C₆H₁₀N₄O (space group #2), P = 1 GPa
functional: SevenNet-l3i5+D3(BJ) (machine-learned potential)
volume: 8.7 Å³ per atom
lab value: C6H10N4O (P-1) at ambient pressure: volume = 10.34 Å³/atom (123 K, diffraction)

TaMo3 (space group Immm), -1% uniaxial strain along [001]
functional: r²SCAN
volume: 16.1 Å³ per atom

SrMnBi2 (space group I-4m2), at 6 GPa
functional: SevenNet-l3i5 (machine-learned potential)
volume: 25.6 Å³ per atom
lab value: SrMnBi2 (I4/mmm) at ambient pressure: volume = 30.32 Å³/atom (diffraction)

Hf3Te2 (space group I4/mmm), +2.4% biaxial strain in the (001) plane
functional: HSE06+D3(BJ)
volume: 23.6 Å³ per atom

He (space group #225), P = 4 GPa
functional: r2SCAN+D3(BJ)
remark: doubtful: two programs disagree under rVV10
volume: 8.6 Å³ per atom

AuAlS₂ (space group #160)
functional: r²SCAN
volume: 18.3 Å³ per atom

WSe₂ (space group #187), P = 4 GPa
functional: PET-OMAD-S+D3(BJ) (machine-learned potential)
volume: 19.4 Å³ per atom
lab value: WSe2 (P63/mmc) at ambient pressure: volume = 20.15 Å³/atom (diffraction)

L12 Ni₃Sn (space group #221)
functional: WC
volume: 12.7 Å³ per atom
lab value: volume = 13.03 Å³/atom (diffraction)

CaAg2CuF8 (space group I-4)
functional: SevenNet-l3i5 (machine-learned potential)
volume: 13.5 Å³ per atom

ZrHg2Sb (space group I-4m2), -0.8% biaxial strain in the (001) plane
functional: r²SCAN
volume: 22.3 Å³ per atom

PbHgSe₂ (space group #26)
functional: GGA-PBEsol
volume: 32.3 Å³ per atom

AuCl₃ (space group #14)
functional: r2SCAN+D3(BJ)
volume: 25.9 Å³ per atom
lab value: volume = 26.81 Å³/atom (diffraction)

Sc₅GeSeS₄ (space group #12), +1.2% biaxial strain parallel to (010)
functional: HSE
volume: 20.6 Å³ per atom

wurtzite ZnS (space group #186), +3% biaxial strain parallel to (112̄0)
functional: AM05
volume: 20.1 Å³ per atom
lab value: unstrained ZnS (P63mc): volume = 19.81 Å³/atom (diffraction)

Rh₃Pt₄ (space group #71)
functional: PET-MAD-S 1.6 (machine-learned potential)
volume: 14.7 Å³ per atom

SnSi₄O₉ (space group #5), P = 3 GPa
functional: HSE
volume: 10.9 Å³ per atom

SnHfBr₆ (space group #12)
functional: rev-vdW-DF2
remark: doubtful: two programs disagree under rev-vdW-DF2
volume: 32.7 Å³ per atom

Ru₅Sn₂Si (space group #139)
functional: GGA-PBEsol
remark: doubtful
volume: 14.8 Å³ per atom

B2 CoGa, uniaxially strained by +1.2% along [001]
functional: LDA
volume: 11.2 Å³ per atom
lab value: unstrained CoGa (Pm-3m): volume = 11.92 Å³/atom (diffraction)

Ru₂CuAl₆ (space group #15)
functional: PET-OMat-S (machine-learned potential)
volume: 16.7 Å³ per atom

Li6PS5Cl (space group F-43m)
functional: GGA-PBEsol
volume: 20.1 Å³ per atom

Ga₃Al₄P₆As (space group #160), +1.2% biaxial strain parallel to (0001)
functional: r²SCAN
volume: 21.1 Å³ per atom

GaTaO4 (space group P-421m)
functional: SevenNet-0 (machine-learned potential)
volume: 11.2 Å³ per atom

Ba4Au2AsP (space group P2/m)
functional: r²SCAN
volume: 37.3 Å³ per atom